Within DFT (r2SCAN), a (101)-oriented surface of MgAl3SnN5 (C2221) is found to have an ionization energy of 5.13 eV.
A (101)-oriented surface of ThV2Si2N (P4/mmm) was studied in DFT (r2SCAN), where its surface energy γ equals 1.78 J/m^2.
Within r2SCAN+D4, MoTe2 (P-62c) is found to have a volume of 27.2 Å³/atom. In experiments on MoTe2 (P63/mmc), the volume is 24.96 Å³/atom (diffraction).
Within DFT (r2SCAN), the (010) surface of LaNiPb3 (Cmmm) (no spin) is found to have a surface energy γ of 0.61 J/m^2.
Within DFT (r2SCAN), BaAcSiO3N (Pnma) is found to have a bulk modulus B_0 of 106 GPa.
Within DFT (r2SCAN), Ir2Be2Zn (I4/mmm) is found to have a magnetization M of 0.00 μB/atom.
Within DFT (r2SCAN), La2Co6Al27 (R-3m) is found to have a rigidity modulus of 64 GPa and an elastic modulus of 157 GPa.
Ta2O5 (Pmmn) was studied in DFT (r2SCAN), where its volume equals 13.8 Å³/atom. Experiment gives Ta2O5 (Pmmm) a volume of 12.73 Å³/atom (diffraction).
A neutral S vacancy in Sr4Mg2Sb2S3 (P-3m1) was studied in r2SCAN+rVV10, where its ΔM_tot per vacancy equals 0.00 Bohr magnetons.
Within DFT (r2SCAN), NbRe2N2 (P63/mmc) is found to have a theoretical band gap E_g of 0.00 eV.
Ba4Sr3LaO8 (I4/mmm) was studied in r2SCAN+rVV10, where its volume equals 19.0 Å³/atom.
Y2S3 (R-3c) was studied in hybrid DFT (HSE06), where its theoretical band gap E_g equals 3.44 eV. Experiment gives Y2S3 (monoclinic, P21/m) a band gap of 2.58 eV.
TaN (tantalum nitride) (P63/mmc) was studied in DFT (PBEsol), where its density ρ equals 15.51 g/cm^3, its decomposition energy ΔE_d (compound minus competing phases) equals 93 meV atom⁻¹ and its D(E_F) equals 0.17 per eV per atom. As measured, TaN (hexagonal) has a density of 14.36 g/cm³ (X-ray density).
RhAuGa3 (P3m1) was studied in DFT (r2SCAN), where its theoretical band gap E_g equals 0.00 eV.
Ti16V7SiO40 (P-1) was studied in r2SCAN+U, where its volume equals 10.6 Å³/atom.
Within the study of a defect (r2SCAN, against HSE06's band edges), a Ne interstitial in Ga10Si2O19 (Cmc21) is found to have a defect formation energy at mid-gap under the most favorable growth conditions of -0.02 eV and an energy to form the interstitial from its elemental reservoir at a mid-gap Fermi level of -0.02 eV.
Within r2SCAN+rVV10, HgIn14Se14 (R3) is found to have a density ρ of 5.50 g/cm^3, a decomposition energy ΔE_d (compound minus competing phases) of 47 meV atom⁻¹ and an atomization energy per atom of 3.19 eV per atom.
NaNbO2 (P63/mmc) was studied in DFT (r2SCAN), where its density ρ equals 5.64 g/cm^3, its decomposition energy ΔE_d (compound minus competing phases) equals -88 meV atom⁻¹ and its atomization energy per atom equals 5.76 eV per atom.
Ni6GeP2 (P-62c) was studied in DFT-LDA, where its magnetization M equals 0.00 μB/atom.
Within the study of adsorption in HSE06+D4 (starting from r2SCAN+rVV10's structures), a (101)-oriented surface of Ag2Al2Te3Se (C2) (remark: at this coverage) is found to have a hydrogen adsorption energy E_ads at the HSE06-D4 level of 0.28 eV.
Within r2SCAN+rVV10, Rb3Mg2ICl6 (I4/mmm) is found to have a volume of 28.6 Å³/atom.
A (10-1)-oriented surface of K2Dy2Cu4Sc2S9 (C2/m) was studied in DFT (r2SCAN), where its surface energy γ equals 0.56 J/m^2.
Interstitial H in Ta3CrC4 (Pm-3m) was studied in DFT (r2SCAN), where its M_tot(host cell + one H atom) − M_tot(host cell) equals -0.15 Bohr magnetons.
Mn2Au3 (P4132) was studied in DFT (r2SCAN), where its volume equals 16.5 Å³/atom.
Within hybrid DFT (HSE06), Ruddlesden–Popper Sr3Sn2O7 (Cmc21) is found to have a theoretical band gap E_g of 4.12 eV.
CsMoReO7 (Cc) was studied in r2SCAN+U+rVV10, where its E_form equals -1.98 eV per atom.
Sr2Bi2O2S3 (C2/m) was studied in DFT (r2SCAN), where its density ρ equals 5.82 g/cm^3, its decomposition energy ΔE_d (compound minus competing phases) equals -2 meV atom⁻¹ and its atomization energy per atom equals 4.24 eV per atom.
A H interstitial in TaS2I2 (C2/m) was studied in the study of a defect (r2SCAN+rVV10, against HSE06's band edges), where its defect formation energy at mid-gap under the most favorable growth conditions equals 1.33 eV.
Within hybrid DFT (HSE06), Rb7LiHf22Te48 (P1) is found to have a theoretical band gap E_g of 0.56 eV.
Within DFT (r2SCAN), Ti9Ge2N8 (P63/mmc) is found to have an E_form of -1.68 eV per atom.
Re4As6S3 (R3m) was studied in hybrid DFT (HSE06), where its theoretical band gap E_g equals 0.19 eV.
Within DFT (r2SCAN), Na6Ba3Zr26N39 (P1) is found to have a volume of 14.5 Å³/atom.